At the r2SCAN+rVV10 with independent particles and HSE06's gap, where absorption reaches 1 per μm level, NiSe6I2 (P-1) (gap: HSE06, wavelength: 589, thickness: 500) (remark: by direct transitions alone, 0.04 eV above the indirect gap) shows an absorption onset (α = 1 μm⁻¹) of 1.46 eV.

At the r2SCAN meta-GGA level, Ni1 O6 Sr2 Te1 (I4/m) shows a formation energy from the elements of -2.14 eV atom⁻¹.

According to r2SCAN meta-GGA, O3 Ta1 Tl1 (R3m) has an atomic volume of 13.4 Å3/atom.

At the r2SCAN meta-GGA level, B2 K3 O12 Ta3 (P-62m) shows a formation energy from the elements of -2.87 eV atom⁻¹.

According to r2SCAN+rVV10, Tl2Cu3O4 (C2/m) has a maximum magnetic moment on an individual atom of 0.61 μB, a saturation magnetisation μ_0M_s of 0.00 T and an energy advantage of parallel spin alignment over the best alternative arrangement of -41 meV per magnetic atom.

According to r2SCAN+rVV10, NH4MnCl3 (P-43m) has a formation energy from the elements of -1.03 eV atom⁻¹.

According to r2SCAN meta-GGA, B1 Cu1 O2 (R-3m) has a B0 of 258 GPa.

According to r2SCAN meta-GGA, Ag1 Co1 F5 (C2/c) has a formation energy from the elements of -1.80 eV atom⁻¹.

At the r2SCAN+rVV10 level, B1 C1 Na1 (P-6m2) shows a formation energy from the elements of -0.12 eV atom⁻¹.

According to PBEsol, at 300 K with vibrations, KCu4Se4 (Cmmm) has a mean atomic volume at T = 300 K from the PBEsol functional with lattice vibrations of 23.35 Å3/atom.

At the r2SCAN meta-GGA level, Cd1 Pt1 (P4/mmm) shows an atomic volume of 17.0 Å3/atom.

At the HSE06 hybrid DFT level, Li2Hf3O7 (P63) shows an atomic volume of 11.1 Å3/atom.

At the r2SCAN meta-GGA level, Ba2 Cu2 La2 O10 Si1 Zn1 (Cc) shows a density of 6.25 g/cm3 and an E_coh per atom of 5.57 eV atom⁻¹.

According to rev-vdW-DF2, potassium auride (Pm-3m) has a formation energy from the elements of -0.30 eV atom⁻¹.

According to r2SCAN meta-GGA, Ag1 O6 P2 (P2₁/c) has a magnetic moment of 0.11 μ_B/atom.

According to r2SCAN meta-GGA, Fe2 Ir1 Ni1 Pt1 (P2/m) has a magnetic moment of 0.00 μ_B/atom.

According to r2SCAN+U, calcium manganite (R-3c) has a maximum magnetic moment on an individual atom of 2.52 μB, a saturation magnetisation μ_0M_s of 0.00 T and an energy advantage of parallel spin alignment over the best alternative arrangement of -33 meV per magnetic atom. Measurements on CaMnO3 (orthorhombic perovskite, Pnma) find an ordered moment of 2.75 μB (for Mn).

According to HSE06 hybrid DFT, lithium tungstate (I4/mmm) has a computed energy band gap of 1.72 eV. Measurements on Li2WO4 (R-3) find an optical gap of 3.5 eV (indirect-transition Tauc fit, Kubelka-Munk Tauc plot).

At the BEEF-vdW level, LiCo3Rh4 (P4/mmm) (compare: mixture) shows an E_f (BEEF-vdW) of 0.025 eV atom⁻¹, a σ(ΔEf) over the BEEF-vdW ensemble of 0.065 eV atom⁻¹, an ensemble error estimate for the energy with respect to the mixture of competing phases of 32 meV atom⁻¹ and a share of ensemble functionals that energetically favor it over the mixture of competing phases of 0.0 %.

According to r2SCAN meta-GGA, C1 Ga1 Mo3 (Pm-3m) has a magnetic moment of 0.00 μ_B/atom.

According to r2SCAN+rVV10, claudetite (As2O3) (P21/c) has an atomic volume of 15.3 Å3/atom. In experiments on it, the volume is 15.74 Å³/atom (diffraction).

At the HSEsol level, Cs1 Lu1 S4 Si1 (P2₁/c) shows a formation energy from the elements of -1.59 eV atom⁻¹.

At the r2SCAN+rVV10 level, As2 K2 Ni1 (Cmcm) shows a density of 3.71 g/cm3, a decomposition energy (negative if stable) of -20 meV atom⁻¹ and an E_coh per atom of 3.10 eV atom⁻¹.

According to r2SCAN+rVV10, I6 Pd1 Pt2 (P-1) has a density of 7.17 g/cm3 and an E_coh per atom of 3.00 eV atom⁻¹.

At the r2SCAN meta-GGA level, Au4 In1 Pt1 Y2 (R3m) shows a density of 13.10 g/cm3, an E_coh per atom of 4.54 eV atom⁻¹ and an electronic density of states at the Fermi level N(EF) of 0.342 per eV per atom.

According to r2SCAN meta-GGA, tau-Ti₃Co₂₀B₆ has a maximum magnetic moment on an individual atom of 1.52 μB, a saturation magnetisation μ_0M_s of 0.96 T, an abs(P(EF)) of 24 % and an energy advantage of parallel spin alignment over the best alternative arrangement of 62 meV per magnetic atom. Measurements on Ti3Co20B6 (phase not stated) find a saturation moment per atom of 0.469 μB (4.2 K, at 1.8 T).

According to DFT (PBE), Cl3 K1 Rb2 (P-3m1) has a magnetic moment of 0.00 μ_B/atom.

According to HSE06 hybrid DFT, Y2Be2O5 (C2/c) has a computed smallest direct gap of 6.00 eV.

At the DFT (PBEsol) level, CrB-type zirconium monosilicide (compare: elements) shows a V0 (PBEsol) of 17.24 Å3/atom and a formation energy calculated with the PBEsol functional of -1.028 eV atom⁻¹. In experiments on ZrSi (Cmcm), the volume is 17.49 Å³/atom (diffraction). In experiments on ZrSi (phase not stated), the formation enthalpy is -149.5 kJ/mol.

At the r2SCAN meta-GGA level, Al3 Ba2 Si4 Zn1 (P-4m2) (NM calculation) shows a density of 3.90 g/cm3, an E_coh per atom of 3.81 eV atom⁻¹ and an electronic density of states at the Fermi level N(EF) of 0.32 per eV per atom.

At the r2SCAN+U+rVV10 level, K1 Mn1 O2 (Pmn2₁) shows a maximum magnetic moment on an individual atom of 3.30 μB, a saturation magnetisation μ_0M_s of 0.00 T and an energy advantage of parallel spin alignment over the best alternative arrangement of -47 meV per magnetic atom.

At the r2SCAN meta-GGA level, Li3 Mn1 Ni4 O8 (R-3m) shows a density of 5.38 g/cm3, a decomposition energy (negative if stable) of 72 meV atom⁻¹, an E_coh per atom of 4.68 eV atom⁻¹ and an electronic density of states at the Fermi level N(EF) of 0.28 per eV per atom.